DFT results

Calculations on InTe2 [P-3m1] (+1% biaxial strain in the (001) plane) with PW91 yield a computed energy gap of 0.00 eV.
Calculations on WMoS6 [P4/mmm, #123] with r²SCAN yield an electronic density of states near the Fermi level (within about 0.2 eV) of 0.604 states/eV per atom.
Calculations on trigonal Se [P3221, #154] (+1% uniaxial strain along [0001]) with optB88-vdW yield a volume per atom of 26.2 Å³ per atom. As measured, unstrained Se (P3121) has a volume of 26.10 Å³/atom (diffraction).
Calculations on Sn2Pb3Ge5 [I-4m2] with PET-OMat-S (machine-learned potential) yield a B0 of 40 GPa.
With SevenNet-0 (machine-learned potential), we obtain for FeCo4Ni [P3m1] a lowest q = 0 optical phonon frequency ν_opt (minus sign if imaginary) of 62.16 cm-1.
With PBE+rVV10L, we obtain for Li2NbOsO6 [R3, #146] (+1.2% biaxial strain in the (0001) plane) an electronic density of states near the Fermi level (within about 0.2 eV) of 0.577 states/eV per atom.
With GLLB-SC, we obtain for TiSi3O8 [C2/m, #12] (on the lattice of GeSi3O8) a computed energy gap of 3.99 eV.
With PBE+U, we obtain for RbFeSnO4 [P31c, #159] a volume per atom of 20.1 Å³ per atom.
With PET-OMat-S (machine-learned potential), we obtain for Ba2FeTaO6 [P4/mmm, #123] an elastic stiffness c44 of 96.47 GPa, a Poisson's ratio (Voigt–Reuss–Hill average) of 0.235, a longitudinal wave velocity of the polycrystalline aggregate of 6.030 km s⁻¹, a S-wave velocity of the polycrystalline material of 3.549 km s⁻¹ and a θD from elastic constants of 487.3 K.
With vdW-DF-C09, we obtain for cubic Li3Sb a volume per atom of 17.6 Å³ per atom. When Li3Sb (Fm-3m) is measured, the volume is 17.64 Å³/atom (diffraction).
With PET-MAD-S 1.6 (machine-learned potential), we obtain for Al5C3As [P63mc, #186] a B0 of 124 GPa.
Calculations on wurtzite InAs [P63mc, #186] (-3% biaxial strain in the (0001) plane) with PET-OMat-S+D3(BJ) (machine-learned potential) (remark: without LO-TO splitting) yield a highest phonon wavenumber at q = 0 (without LO–TO splitting) of 220 cm-1. Measurements on InAs (P63mc) find a highest zone-centre phonon of 217.2 cm⁻¹ (nanostructure, 78 K, Raman scattering).
Calculations on Sn3Si [P-4m2] (+0.8% uniaxial strain along [110]) with PBEsol yield a computed energy gap of 0.00 eV.
With HSE06@PBE, we obtain for a 2D form of GeI2 a conduction band minimum below the vacuum level of 3.32 eV.
Calculations on hexagonal close-packed Ru (+2% biaxial strain in the (0001) plane) with PBEsol yield an electronic density of states near the Fermi level (within about 0.2 eV) of 0.816 states/eV per atom, an avg. Fermi velocity vF of 6.359 10⁵ m/s, a strain energy of 21.60 meV atom⁻¹ and an average in-plane stress (tensile positive) of 12.74 GPa.
Calculations on Ga2AlSb3 [P3m1, #156] (P3m1 order with 17% unlike pairs) with PBE yield a volume per atom of 30.1 Å³ per atom.
With PBEsol, we obtain for GeSi4C5 [P3m1, #156] (on the lattice of SnSi4C5) (remark: without LO-TO splitting) a highest phonon wavenumber at q = 0 (without LO–TO splitting) of 842 cm-1.
Calculations on K2TaNbO6 [Fm-3m] (at 5 GPa) with PBEsol yield a volume per atom of 12.4 Å³ per atom.
With LDA, we obtain for Al3Nb3N8 [P-6] an average electron effective mass of 0.84 m₀.
Calculations on Hf5CuSn3 [P63/mcm] (+2% biaxial strain in the (0001) plane, other dimensions held) with PBEsol yield an average nearest-neighbour interatomic distance of 2.817 Å, a shortest Sn nearest-neighbour distance of 2.962 Å and a distance from tin to the furthest atom in its first coordination sphere of 3.649 Å.
With vdW-DF-C09, we obtain for VZrRuN3 [P-6, #174] an electronic density of states near the Fermi level (within about 0.2 eV) of 0.567 states/eV per atom.
Calculations on Sn2SiGeO8 [Pmmm, #47] with PET-OMAD-S (machine-learned potential) yield a volume per atom of 10.5 Å³ per atom.
With PBE+D3(BJ), we obtain for Sn5CdO6 [Pmm2, #25] (+0.5% biaxial strain in the (001) plane) an a of 3.874 Å, a lattice parameter b of 11.46 Å, a cell length c of 4.660 Å, a ρ of 6.436 g/cm³, an average nearest-neighbour interatomic distance of 2.200 Å and a shortest Cd nearest-neighbour distance of 2.243 Å.
Calculations on Ba3HfTi2O9 [P4/mmm, #123] (-1% uniaxial strain along [001]) with PBE (remark: doubtful) yield a directionally averaged hole effective mass (harmonic mean) of 1.283 m₀.
With PET-OMat-S (machine-learned potential), we obtain for Ga5C3N [P63mc, #186] (remark: without LO-TO splitting) a highest phonon wavenumber at q = 0 (without LO–TO splitting) of 662 cm-1.
With PET-MAD-S 1.6 (machine-learned potential), we obtain for Cu4Cl3Br [P3m1, #156] a polycrystalline shear modulus in the Voigt-Reuss-Hill approximation of 10.41 GPa, a VRH Young's modulus of 29.48 GPa, an elastic stiffness c11 of 71.10 GPa, an elastic stiffness c12 of 52.09 GPa, an elastic stiffness c13 of 46.81 GPa and an elastic stiffness c33 of 89.00 GPa.
Calculations on Cd5SSe2Te2 [R3m, #160] (+1% uniaxial strain along [0001]) with PBE (remark: doubtful: the gap is so narrow that the bands may be crossed or inverted) yield a computed energy gap of 0.02 eV.
With PET-MAD-S 1.6+D3(BJ) (machine-learned potential), we obtain for Janus SnSSe [P3m1, #156] (+1.2% uniaxial strain along [11-20]) a strain energy of 1.069 meV atom⁻¹ and a uniaxial stress (+ tensile, − compressive) of 1.139 GPa.
With PBEsol, we obtain for a 2D form of NbS2 (+2% biaxial strain in its plane) a work function φ of 6.15 eV.
With MACE-MPA-0 (machine-learned potential), we obtain for CoFe [Pm-3m, #221] (+1% uniaxial strain along [111]) a strain energy of 1.265 meV atom⁻¹ and a uniaxial stress (+ tensile, − compressive) of 3.452 GPa.
With LDA, we obtain for Cu2GaAlO4 [P-3m1, #164] a lowest q = 0 optical phonon frequency ν_opt (minus sign if imaginary) of 67.19 cm-1.
With PBEsol, we obtain for Cs2CdSeSO6 [R3m, #160] a volume per atom of 17.9 Å³ per atom.